Q: What does GGA-PBEsol give for PbSrCs₂Cl₆ (P4/mmm, #123) (remark: doubtful: it includes the strain energy of another functional's geometry)?
A: The formation energy is -1.94 eV/atom.

Task: estimate the GGA-PBEsol result for Al₂Ga₃NSb₄ (Imm2, #44).
Answer: formation energy -0.01 eV/atom

Q: What does GGA-PBE give for TiHf₂C₃ (P3̄m1, #164) (-1.5% biaxial strain parallel to (0001))?
A: The density of states within about 0.2 eV of the Fermi level is 0.146 states/eV per atom, the energy relative to the unstrained cell is 9.263 meV/atom and the mean in-plane stress, positive in tension is -8.305 GPa.

Task: estimate the HSE06@PBE result for CuPt-ordered In₀.₅Ga₀.₅P (R3m, #160) (+3% biaxial strain parallel to (0001)).
Answer: computed band gap 0.99 eV
Measurements on unstrained In0.5Ga0.5P (CuPt-ordered, R3m) find a band gap of 1.85 eV (298 K, ordered alloy, smallest gap observed).

Q: What does GLLB-SC give for SiO₂ (silicon dioxide) (P1, #1) (-3.6% biaxial strain parallel to (001))?
A: The computed band gap is 10.24 eV.
Experiment gives unstrained SiO2 (hexagonal, P3121) a band gap of 8.9 eV (direct).

Q: What does r2SCAN meta-GGA give for BiNbO4 (P-4m2)?
A: The computed band gap is 0.82 eV.
As measured, BiNbO4 (Pnna) has a band gap of 3.08 eV (powder, diffuse reflectance).

Q: What does GGA-PBE give for Al₆Cu₂Mo₂Ta (Cm, #8) (+0.8% biaxial strain parallel to (001))?
A: The lattice constant a is 9.486 Å, the lattice constant b is 3.735 Å, the lattice constant c is 9.652 Å, the density is 6.591 g/cm³, the mean distance to the nearest neighbour is 2.621 Å and the shortest distance from Mo to its first shell of neighbours is 2.628 Å.

Q: What does r2SCAN meta-GGA give for ReSSe (P6₃mc, #186) (remark: doubtful: it includes the strain energy of another functional's geometry)?
A: The formation energy is -0.20 eV/atom.